Simulation summary

zinc tungstate in #5 by DFT-HSE06 → atomic volume 11.7 Å3/atom; vs observed: ZnWO4 (P2/c): volume 11.07 Å³/atom (293 K, diffraction)